Calculated properties

With TPSS, we obtain for zinc-blende AlP (F-43m) a hole conductivity effective mass (directional harmonic mean) of 0.364 mₑ.
With DFT-PBEsol, we obtain for VZrTiN3 (I4mm) an elastic modulus C33 of 514.9 GPa, an elastic modulus C44 of 118.9 GPa, a ν_VRH of 0.263, a longitudinal wave speed cL in a polycrystal of 8.739 km/s, an aggregate shear-wave velocity VS of 4.955 km/s and a Debye temperature from elastic constants of 760.4 K.
In experiments on ScRu (Pm-3m), the volume is 16.43 Å³/atom (diffraction). With DFT (LDA), we obtain for B2 ScRu (Pm-3m) an atomic volume of 15.4 Å3/atom.
When Si0.5Ge0.5 (alloy, amorphous) is measured, the optical gap is 1.43 eV (film, hydrogenated a-Si,Ge:H, about 50 at.% Ge, magnetron sputtered, Tauc plot). With B3LYP, we obtain for zinc-blende SiGe (F-43m) a calculated energy gap of 1.80 eV.
Calculations on HfWTiC (P-6m2) with DFT-PBEsol (remark: without LO-TO splitting) yield a maximum zone-center phonon frequency (no LO-TO splitting) of 646 1/cm.
Calculations on trigonal AlYN2 (P3m1, no. 156) with DFT (LDA) yield a low-frequency dielectric constant of 12.1.
Experimentally, AgBr (Fm-3m) at ambient pressure has a band gap of 2.81 eV. Calculations on rock-salt AgBr (at 8 GPa) with DFT-PBEsol yield a calculated energy gap of 0.53 eV.
With HSE06@PBE, we obtain for trigonal Mg2SrN2 (P-3m1, no. 164) (ε_[11-20] = -1.6%, uniaxial) a calculated Eg (direct) of 2.995 eV.
Calculations on TaNbMoC2 (R3m) with DFT-r2SCAN (remark: without LO-TO splitting) yield a maximum zone-center phonon frequency (no LO-TO splitting) of 626 1/cm.
Calculations on antifluorite Li2O (+2% equibiaxial strain in (001)) with DFT-PBEsol yield a softest optical mode frequency at q = 0 (negative if unstable) of 413.7 1/cm.
Calculations on rock-salt NbC with DFT-r2SCAN yield a density of states within about 0.2 eV of the Fermi energy of 0.346 states/eV per atom and a mean Fermi velocity ⟨vF⟩ of 8.593 10⁵ m/s.
When MgSe (P63mc) is measured, a = 4.145, c = 6.723 Å (hexagonal). When MgSe (rock salt, Fm-3m) is measured, the density is 4.21 g/cm³. Calculations on B4 MgSe with DFT-PBEsol yield an a-axis lattice constant of 4.220 Å, a c-axis length of 6.783 Å, a D_calc of 3.279 g cm⁻³ and a mean nearest-neighbor separation of 2.569 Å.
In the lab, Al0.5In0.5P (alloy, F-43m) shows a smallest direct gap of 2.61 eV (film, 6e+17 carriers per cm³, p-type cladding layer in laser structure, photoreflectance). With B3LYP, we obtain for InAlP2 (P3m1) (-3% biaxial strain in the (0001) plane) a calculated energy gap of 2.43 eV.
In the lab, unstrained Au (fcc, Fm-3m) shows a resistivity of 2.4 μΩ cm (293 K). Calculations on Au (-1.5% equibiaxial strain in (110)) with DFT-PBEsol yield a bulk resistivity at room temperature of 2.3 μΩ·cm.
Calculations on tetragonal B2AsSb (P-4m2, no. 115) (+1% equibiaxial strain in (100)) with PET-OMat-S (machine-learned potential) yield an atomic volume of 16.4 Å3/atom.
Calculations on MgHg2S3 (I-4m2) with HSE06@PBE yield a calculated Eg (direct) of 1.456 eV.